| Compound | Space group | Case | Theory | Remark | Result | measured |
|---|---|---|---|---|---|---|
| α-quartz GeO2 | P3121 | - | MGGAC | doubtful | hole conductivity effective mass (directional harmonic mean) 4.250 m_e | - |
| O₄RuW | I4₁md | - | mBEEF | - | hole conductivity effective mass (directional harmonic mean) 0.950 m_e | - |
| F₃MnTl | Pm-3m | -1% uniaxial strain along [001] | LDA+U | doubtful | hole conductivity effective mass (directional harmonic mean) 3.204 m_e | - |
| CdI₂O₂Sr₂ | C2/m | - | r2SCAN-L | - | hole conductivity effective mass (directional harmonic mean) 1.231 m_e | - |
| C₁₀H₁₄O₄Pt | P-1 | - | TASK | doubtful | hole conductivity effective mass (directional harmonic mean) 3.159 m_e | - |
| Al₂CdO₄ | R3m | - | WC | - | hole conductivity effective mass (directional harmonic mean) 4.517 m_e | - |
| CS₂ | Pbcn | - | DFT (LDA) | - | hole conductivity effective mass (directional harmonic mean) 0.842 m_e | - |
| ordered CuCNTe₀.₅Se₀.₅ | P3m1 | - | vdW-DF3-opt1 | - | hole conductivity effective mass (directional harmonic mean) 0.403 m_e | - |
| Ge₅H₁₀N₂Te₂ | C2/c | at 6 GPa | r2SCAN+rVV10 | doubtful | hole conductivity effective mass (directional harmonic mean) 0.971 m_e | - |
| C₅FeO₅ | C2/c | at 1.5 GPa | DFT (LDA) | doubtful | hole conductivity effective mass (directional harmonic mean) 5.925 m_e | - |
| Cs₂HI | P4/mbm | +1% biaxial strain in the (001) plane, other dimensions held | DFT-PBEsol | - | hole conductivity effective mass (directional harmonic mean) 2.923 m_e; E_strain 0.494 meV per atom; avg. in-plane stress (+ = tension) 0.235 GPa | - |
| ordered NaBa₀.₅Sr₀.₅BO₃ | Cm | -2% biaxial strain in the (100) plane | DFT-HSE06 | doubtful | hole conductivity effective mass (directional harmonic mean) 2.167 m_e | - |
| AlInMgO₆Pb | R3 | - | MVS | doubtful | hole conductivity effective mass (directional harmonic mean) 2.062 m_e | - |
| BrCl₂Cs₃ | P-3m1 | - | TPSS | doubtful | hole conductivity effective mass (directional harmonic mean) 3.462 m_e | - |
| AsF₅Fr₂O | I4mm | -2.4% uniaxial strain along [110], other dimensions held | MVS | doubtful | hole conductivity effective mass (directional harmonic mean) 3.124 m_e | - |
| C₂₈H₃₀O₂S₂ | P-1 | at 2 GPa | DFT (LDA) | - | hole conductivity effective mass (directional harmonic mean) 1.855 m_e | - |
| S₄SeSr₆Te | C2/m | - | SCAN+rVV10 | - | hole conductivity effective mass (directional harmonic mean) 0.541 m_e | - |
| ordered Cs₀.₅K₀.₅Te₀.₅Se₀.₅ | P3m1 | +1.2% uniaxial strain along [11-20] | DFT-PBEsol | doubtful | hole conductivity effective mass (directional harmonic mean) 1.467 m_e | - |
| Hf₃S₅Se | Cm | +0.75% shear strain between [010] and [100] | HLE17 | - | hole conductivity effective mass (directional harmonic mean) 0.409 m_e | - |
| La₂S₂Se | R-3m | - | rMS-RPBEl | - | hole conductivity effective mass (directional harmonic mean) 1.017 m_e | - |
| SeSn | I4/m | +1.6% biaxial strain in the (001) plane | DFT-PBEsol | - | hole conductivity effective mass (directional harmonic mean) 0.468 m_e; E_strain 1.307 meV per atom; avg. in-plane stress (+ = tension) 0.424 GPa | unstrained SeSn (Pnma): hole mass 0.35 m_e (photoemission) |
| N | C2/c | - | DFT (LDA) | doubtful | hole conductivity effective mass (directional harmonic mean) 5.252 m_e | - |
| Ag₃Al₄CuTe₈ | P-4 | - | DFT-PBEsol | - | hole conductivity effective mass (directional harmonic mean) 0.241 m_e | - |
| ClF₃Ge | Cmc2₁ | at 3 GPa | DFT (LDA) | doubtful | hole conductivity effective mass (directional harmonic mean) 2.411 m_e | - |
| InAl2As2Sb | Cm | - | r2SCAN+SOC | - | hole conductivity effective mass (directional harmonic mean) 0.172 m_e | - |
| ordered Mo₀.₇₅W₀.₂₅Te₂ | Imm2 | +0.75% biaxial strain in the (010) plane | MS2 | - | hole conductivity effective mass (directional harmonic mean) 1.378 m_e | - |
| Bi₂HfO₆Pb | R3 | - | v2-sregTM | - | hole conductivity effective mass (directional harmonic mean) 0.989 m_e; median optical transition energy E_med 5.830 eV | - |
| ordered GaTe₀.₅S₀.₅ | R3m | - | DFT-r2SCAN | doubtful | hole conductivity effective mass (directional harmonic mean) 0.498 m_e | - |
| Al₂O₆Sr₃ | I4/mmm | +2.4% biaxial strain in the (100) plane | DFT (LDA) | - | hole conductivity effective mass (directional harmonic mean) 1.076 m_e | - |
| 87R-SiC | R3m | +2.4% biaxial strain in the (0001) plane, other dimensions held | r2SCAN+D4 | doubtful: the result may have an error that comes from the set-up or the analysis | hole conductivity effective mass (directional harmonic mean) 0.573 m_e | unstrained SiC (phase not stated): hole mass 1 m_e |
| N₃NbSr₂ | C2/c | - | DFT-PBEsol | - | hole conductivity effective mass (directional harmonic mean) 1.730 m_e | - |
| Br₂CaCl₄KSb | C2 | - | DFT-r2SCAN | doubtful | hole conductivity effective mass (directional harmonic mean) 2.590 m_e | - |